DFT results

Formula  Symmetry  Case  Functional  Result  experiment
YIn2Te4  R-3m  -  r²SCAN+rVV10  shear elastic modulus 6 GPa; elastic modulus (E) 16 GPa  -
orthorhombic Ga₈Ho₃  Immm  -  r²SCANh  density 8.16 g/cm³; energy relative to competing phases 23 meV/atom  -
trigonal KSb  P3₂21  -  HSE06+D3  formation energy -0.41 eV atom⁻¹  KSb (P21/c): formation enthalpy -83 kJ/mol (298 K, thermochemical tables)
tetragonal O₆TeY₂  P4₂/mnm  temperature: 1600  PET-MAD corrected by r²SCAN, by classical dynamics  average linear CTE (300–1600 K, MD with a DFT-corrected MLIP) 4.2 ×10⁻⁶ K⁻¹  -
CuIrTe2  Pnnm  -  r²SCAN+rVV10  average volume per atom 20.1 Å3/atom  -
trigonal La₁₃Nd₆O₂₈  P3̄m1  -  r²SCAN  average volume per atom 16.2 Å3/atom  -
orthorhombic CuHf (0 0 1)  Cmcm  -  r²SCAN  surface energy per unit area 2.00 J m-2  -
(H3O)Cd(HCl)BrClF  C2/m  -  r²SCAN+rVV10  total magnetic moment per atom 0.00 μB per atom  -
rhombohedral Al₆Mg₁₉O₂₈  R3̄m  non-spin-polarized  r²SCAN  calculated electronic band gap 5.56 eV  -
GaCl3  C2/m  -  r²SCAN, averaged at 300 K, over all directions  average hole effective mass 5.17 m₀  -
monoclinic Ag₂CdGeSe₂Te₂  C2  -  HSE  calculated electronic band gap 0.79 eV  -
1T-CS₂Ta₂  -  -  r²SCAN  calculated electronic band gap 0.00 eV  -